First-principles data

- LaBiFe2O6 (R3), +2% biaxial strain in the (0001) plane: DFT-PBE strain perpendicular to the (0001) plane -1.552 %
- TiSiO4 (Cmmm): SevenNet-0 (machine-learned potential) lowest optical-branch frequency at the BZ center (negative for an imaginary mode) 163.3 cm-1
- cubic Sr2GaNbO6 (Fm-3m): DFT-PBEsol (remark: doubtful) average electron effective mass 1.18 m_e
- tetragonal MgLaLuSe4 (I4mm): r2SCAN+rVV10 (remark: doubtful: it includes the strain energy of another functional's geometry) E_form -1.67 eV per atom
- Ge3Si5 (Pmm2), +1% biaxial strain in the (001) plane: PBE0 (remark: doubtful: the step to a band edge, which was taken from another method's bands, may not hold here) theoretical lowest direct bandgap 1.652 eV
- Ba3CaSb2O (P4/mmm): DFT-PBEsol E_form -1.22 eV per atom
- Li2NiW2O8 (P-1): DFT-PBE distance from W to its farthest first-shell neighbor 2.289 angstrom
- cubic MnFeGa4O8 (F-43m), -3.6% uniaxial strain along [110]: DFT-r2SCAN (remark: not the ground state) net magnetic moment μ 0.65 μB/atom
- orthorhombic Al4NPAs2 (Pmm2): PBE+D3(BJ) density 3.151 g/cm³, mean nearest-neighbour distance 2.123 angstrom, lattice parameter a 3.718 angstrom, b lattice parameter 6.219 angstrom, lattice parameter c 6.901 angstrom, average distance from the Al site to its first coordination shell 2.136 angstrom
- hexagonal Ni2Al5 (P63/mmc): DFT-PBE lattice parameter a 7.850 angstrom, lattice parameter c 7.478 angstrom, density 4.199 g/cm³, mean nearest-neighbour distance 2.417 angstrom
- tetragonal LuIn2Ga (P4/mmm): DFT-PBEsol bulk modulus K 68 GPa
- Ti2MnOs (Fm-3m), at 3 GPa: SevenNet-0 (machine-learned potential) cell volume per atom 13.9 A^3/atom
- TaLiS2 (P63/mmc): DFT-r2SCAN E_form -1.22 eV per atom
- monoclinic TiNbVSi6 (P2): DFT (LDA) D(E) averaged from about 0.2 eV below to about 0.2 eV above E_F 0.298 states/eV per atom
- tetragonal CsZn4As3 (P4/mmm): DFT-PBEsol D(E) averaged from about 0.2 eV below to about 0.2 eV above E_F 0.066 states/eV per atom
- trigonal NbWS2Te2 (P3m1), -3% uniaxial strain along [11-20]: rev-vdW-DF2 D(E) averaged from about 0.2 eV below to about 0.2 eV above E_F 0.673 states/eV per atom
- tetragonal K2PdCl4 (P4/mmm), +1.2% biaxial strain in the (100) plane: DFT-r2SCAN (remark: doubtful) direction-averaged hole mass m_h (harmonic mean) 2.808 m_e
- trigonal Sn6O (P-31c): DFT-PBE E_form -0.07 eV per atom
- Cu2NCl (C2): DFT-PBEsol lattice parameter a 4.355 angstrom, b lattice parameter 4.356 angstrom, lattice parameter c 5.975 angstrom, density 5.172 g/cm³, mean nearest-neighbour distance 2.029 angstrom, ∠(a, c) of the conventional cell 90.35 deg
- trigonal MgZn2O3 (P3m1), P3m1 order with 33% unlike pairs: PBE0@PBE theoretical lowest direct bandgap 3.845 eV; vs lab value: MgZn2O3 (alloy, P63mc): band gap 3.99 eV (film, optical transmission)
- AuAgIn8 (C222): WC (remark: doubtful: it includes the strain energy of another functional's geometry) E_form -0.05 eV per atom
- orthorhombic AlB2As3 (Fmm2): rev-vdW-DF2 density 3.460 g/cm³, mean nearest-neighbour distance 2.023 angstrom, lattice parameter a 3.577 angstrom, lattice parameter c 19.09 angstrom, average distance from the As site to its first coordination shell 1.998 angstrom
- monoclinic ordered Na2Si0.5Ge0.5O3 (Cm), at 3 GPa: PBEsol+D3(BJ)-ATM theoretical VBM–CBM gap 3.62 eV
- cubic SrB6 (Pm-3m), on the lattice of LaB6: DFT-PBEsol shear modulus (VRH average) 118.9 GPa, Young's modulus (Voigt–Reuss–Hill average) 289.8 GPa, second-order elastic constant C11 465.8 GPa, second-order elastic constant C12 24.79 GPa, second-order elastic constant C44 76.54 GPa